Q: What does DFT (PBEsol) give for AlMnBi₂O₆ (R3, #146)?
A: The highest Gamma-point phonon wavenumber of the calculated cell is 661.6 1/cm and the largest atomic spin magnetic moment is 3.179 μB.

Task: estimate the DFT (PBE) result for YRbS₂ (R-3m, #166).
Answer: volume per atom 27.6 Å3/atom
In experiments on YRbS2 (R-3m), the volume is 26.95 Å³/atom (302 K, diffraction).